Computed values

OFR2 gives PbCd2SeTe2 (Cm) a calculated minimum vertical band gap of 1.627 eV.

HSE06 gives akimotoite (magnesium metasilicate) (R-3) (-3% [1-100] uniaxial strain) a calculated minimum vertical band gap of 8.390 eV, a harmonic mean of the directional hole effective masses of 1.514 m_0, an elastic strain energy of 10.40 meV per atom and a uniaxial tensile stress (negative in compression) of -12.53 GPa. When unstrained MgSiO3 (enstatite, Pbca) is measured, the band gap is 8.8 eV (300 K, normal-incidence specular reflectance).

HSE06+D3(BJ) gives C16H24B2P2 (P-1) (at a pressure of 0.5 GPa) a calculated minimum vertical band gap of 4.996 eV and a harmonic mean of the directional hole effective masses of 1.949 m_0.

B1WC gives potassium hexafluorobromate (KBrF6) (R-3m) a calculated minimum vertical band gap of 5.007 eV.

HSE06 predicts that CdSe (P42/mnm) (+4.5% biaxial strain in the (100) plane, other dimensions held) has a calculated minimum vertical band gap of 1.342 eV and an average in-plane stress (tensile positive) of 4.026 GPa. As measured, unstrained CdSe (hexagonal, P63mc) has a band gap of 1.8 eV.

rVV10 gives C16H6N4O4 (P2_1) (at a pressure of 1.5 GPa) a calculated minimum vertical band gap of 1.315 eV.

HSE06 predicts that sodium aluminum tungstate (NaAlW2O8) (P-3m1) has a calculated minimum vertical band gap of 6.299 eV and a median optical transition energy of 10.43 eV.

PBEsol0 predicts that Be2CdSe3 (Cc) has a calculated minimum vertical band gap of 3.910 eV.

HLE17 predicts that Al4InGaP4As2 (Cm) has a calculated minimum vertical band gap of 2.124 eV.

HSE06 gives anatase-type tin dioxide a calculated minimum vertical band gap of 3.910 eV and an energy relative to the Pbcn phase of 48.21 meV per atom. As measured, SnO2 (rutile, P42/mnm) has a band gap of 3.8 eV (powder, UV-vis-NIR diffuse reflectance).

HSE06+D3(BJ) gives C4H16Cl6N2Pt (Immm) (-2.4% [100] uniaxial strain) a calculated minimum vertical band gap of 3.517 eV.

HSE06 gives strontium lanthanum gallate (SrLaGaO4) (I4mm) a calculated minimum vertical band gap of 5.049 eV.

rVV10 gives C30H12O4 (P-1) a calculated minimum vertical band gap of 1.418 eV. In the lab, C30H12O4 (P-1) shows an optical gap of 2.2 eV (film, UV-vis absorption onset).

rVV10 predicts that C2N2S (Pbca) (+2% biaxial strain parallel to (100)) has a calculated minimum vertical band gap of 3.530 eV.

PBEsol gives ScF3 (P63/mmc) a calculated minimum vertical band gap of 5.161 eV.

HSE06 gives BaLaS2H (P4/nmm) a calculated minimum vertical band gap of 1.017 eV.